SevenNet-l3i5+D3(BJ) (machine-learned potential) gives RbCl2 [I4/mmm] a volume of 34 Å³ per atom.
PBEsol gives RbTeS2 [P1] a volume of 32 Å³ per atom.
r2SCAN gives Mg2Si [Fm-3m] a volume of 21 Å³ per atom. As measured, it has a volume of 21.34 Å³/atom (diffraction).
r2SCAN predicts that Yb6O6Se2S [P-31m] has a volume of 16 Å³ per atom.
SevenNet-0 (machine-learned potential) gives YSc2S3 [P-3m1] a volume of 19 Å³ per atom.
LDA gives Cs2NaLiTe2 [P-4m2] a volume of 35 Å³ per atom.
PET-OMAD-S (machine-learned potential) predicts that Al3Cu2Sc [P6/mmm] has a volume of 15 Å³ per atom.
PET-OMat-S (machine-learned potential) predicts that La3In2Ga2 [C2/m] has a volume of 29 Å³ per atom.
r2SCAN predicts that W10Nb4MoTa [Amm2] has a volume of 16 Å³ per atom.
r2SCAN+D3(BJ) gives BaCaPt2Ga2 [P-3m1] a volume of 23 Å³ per atom.
r2SCAN gives MoTa3 [Imma] a volume of 17 Å³ per atom.
PBEsol predicts that CuCo2Ru [I-4m2] (remark: doubtful) has a volume of 11 Å³ per atom.